Calculated properties

HfTi2AlN (Cmcm)
functional: r2SCAN
cell volume per atom: 15 Å³/atom

CaLaIr4P4 (P4/mmm, no. 123)
functional: r2SCAN
cell volume per atom: 17 Å³/atom

FeAl (Imma)
functional: r²SCAN+rVV10
cell volume per atom: 13 Å³/atom
measured: FeAl (Pm-3m): volume 12.32 Å³/atom (diffraction)

CsLaTe2 (C2/m, no. 12)
functional: r2SCAN
cell volume per atom: 44 Å³/atom

CaPdAgSi2 (I-4m2, no. 119)
functional: r²SCAN+D3(BJ)
cell volume per atom: 18 Å³/atom

K3NaAg2SbBi (Pm, no. 6)
functional: PBEsol
cell volume per atom: 32 Å³/atom

CsAu2P (Cmcm)
functional: PBEsol
cell volume per atom: 31 Å³/atom

lead zirconate (P21/c, no. 14)
functional: MACE-MPA-0 (machine-learned potential)
cell volume per atom: 16 Å³/atom
measured: PbZrO3 (Pbam): volume 14.25 Å³/atom (300 K, diffraction)

InAu2Sb (P-6m2, no. 187)
functional: r2SCAN
cell volume per atom: 23 Å³/atom

YAg2Al (Fm-3m, no. 225)
functional: r2SCAN
cell volume per atom: 20 Å³/atom

WSSe (Pnnm, no. 58)
functional: HSE06+D3
cell volume per atom: 19 Å³/atom

BaScCuSe3 (P21/m, no. 11)
functional: HSE06
cell volume per atom: 25 Å³/atom

Y3MnAl3Si2 (P-62m)
functional: MS2
cell volume per atom: 19 Å³/atom

MgLu2TiO6 (P21/c, no. 14)
functional: r²SCAN+rVV10
cell volume per atom: 11 Å³/atom

Ti2Sn (I4/mmm, no. 139)
functional: MACE-MPA-0 (machine-learned potential)
cell volume per atom: 18 Å³/atom
measured: Ti2Sn (P63/mmc): volume 17.81 Å³/atom (diffraction)

HfZr3Al2 (P-3m1)
functional: HSE06
cell volume per atom: 20 Å³/atom

Cs3Tl2GaO6 (C2/m, no. 12)
functional: r2SCAN
cell volume per atom: 17 Å³/atom

CsKAcBiTe4 (P2/m, no. 10)
functional: SCAN
cell volume per atom: 42 Å³/atom

Ba2InO3Cl (P4/nmm)
functional: r2SCAN
cell volume per atom: 19 Å³/atom

AgSn2Bi (P21/m, no. 11)
functional: PET-OMAD-S (machine-learned potential)
cell volume per atom: 25 Å³/atom

LiCu3 (R-3m)
functional: r2SCAN
cell volume per atom: 12 Å³/atom

Cs4OBr2 (I4/mmm, no. 139)
functional: HSE06
cell volume per atom: 44 Å³/atom

A15 niobium-germanium (Pm-3n, no. 223)
functional: LDA
cell volume per atom: 17 Å³/atom
measured: volume 17.25 Å³/atom (diffraction)

Li3Ba2TaN4 (C2/c)
functional: HSE06
cell volume per atom: 15 Å³/atom